Formula & Symmetry & System & Functional & Remark & Volume per atom [Å³ per atom] & experimental value \\
\hline
ScBN2 & P-6m2, No. 187 & - & rev-vdW-DF2 & - & 10.2 & - \\
Zr2TiSn2Se10 & P3m1 & -0.8% uniaxial strain along [1-100] & rev-vdW-DF2 & - & 25.0 & - \\
YbI2 & Pnnm, No. 58 & - & r2SCAN+D4 & - & 39.6 & - \\
CoPtPd2 & I-4m2, No. 119 & - & MACE-MPA-0 (machine-learned potential) & - & 14.6 & - \\
In3N2Sb & P31m, No. 157 & under uniaxial strain of +1% in the [0001] direction & PET-OMAD-S (machine-learned potential) & - & 20.7 & - \\
La4Ir3Ge & Pmm2, No. 25 & at 3 GPa & GGA-PBEsol & - & 23.1 & - \\
AsS & P-3m1, No. 164 & - & rev-vdW-DF2 & - & 20.7 & AsS (P21/c): volume 24.95 Å³/atom (293 K, diffraction) \\
CaMgCu2As2 & P-3m1 & - & GGA-PBEsol & - & 17.7 & - \\
ZrS & F-43m, No. 216 & - & r²SCAN & - & 23.5 & ZrS (P4/nmm): volume 19.88 Å³/atom (diffraction) \\
In5PSb4 & Cmmm & at 2 GPa & GGA-PBEsol & - & 24.7 & - \\
Sr4Mg4SnSb3 & Pm, No. 6 & - & GGA-PBEsol & - & 28.9 & - \\
C10H8N6 & P2_1, No. 4 & at 1.5 GPa & PET-OMat-S+D3(BJ) (machine-learned potential) & doubtful: it relaxed to a cell whose proportions differ from the given one's by over 8% & 9.6 & C10H8N6 (P21) at ambient pressure: volume 10.59 Å³/atom (172 K, diffraction) \\
CoAl & P2_13, No. 198 & - & PET-OMat-S (machine-learned potential) & - & 12.1 & - \\
Ru3ZnSi2 & P4/mmm, No. 123 & at 6 GPa & PET-OMat-S (machine-learned potential) & - & 12.7 & - \\
Y6IrO12 & R-3, No. 148 & under uniaxial strain of +1.5% in the [0001] direction & r²SCAN & - & 13.6 & - \\
Ba4SrMgN2Bi2 & Cmmm, No. 65 & - & GGA-PBEsol & - & 29.5 & - \\